At the r²SCAN level, Rh₃Cd₂Sn [Cmmm, No. 65] shows an atomic volume of 16.3 Å^3/atom.

According to r²SCAN, Mo₆Fe₃NiN₂ [P2₁, No. 4] has an atomic volume of 12.4 Å^3/atom.

At the HSE06 level, MgIn2N2 [R-3m] shows an atomic volume of 14.5 Å^3/atom.

When SrAl4O7 (C2/c) is measured, the volume is 13.03 Å³/atom (diffraction). According to r²SCAN+rVV10, strontium dialuminate [C2/c, No. 15] has an atomic volume of 13.0 Å^3/atom.

According to r²SCAN, scandium tantalate [Cmmm, No. 65] has an atomic volume of 11.9 Å^3/atom.

According to r²SCAN+U, Gd₂WO₆ [P2₁2₁2₁, No. 19] has an atomic volume of 13.5 Å^3/atom.

According to r²SCAN+rVV10, calcium diantimonide [C2/m, No. 12] has an atomic volume of 30.7 Å^3/atom.

At the r²SCAN level, orthorhombic Y₂TiO₅ [Pnma, No. 62] shows an atomic volume of 13.4 Å^3/atom.

At the HSEsol level, ordered MgSe₀.₈S₀.₂ [Cmc2₁, No. 36] shows an atomic volume of 25.1 Å^3/atom.

At the r²SCAN+rVV10 level, zinc titanium nitride [Pna2₁, No. 33] shows an atomic volume of 11.9 Å^3/atom.

At the r²SCAN+rVV10 level, CuInSn3S8 [R3m] shows an atomic volume of 21.8 Å^3/atom.

When RbCu2VS4 (Ama2) is measured, the volume is 22.71 Å³/atom (293 K, diffraction). According to r²SCAN, RbCu₂VS₄ [Ama2, No. 40] has an atomic volume of 22.9 Å^3/atom.